Computed values

L10 iron platinum (space group #123)
functional: AM05
spin moment of Fe: 2.87 μB
spin moment of Pt: 0.00 μB
experiment: ordered moment 2.8 μB (for Fe, by neutron diffraction, on a bulk sample)

cubic pyrochlore Cd$_2$Re$_2$O$_7$
functional: B3LYP
formation energy: -1.5 eV per atom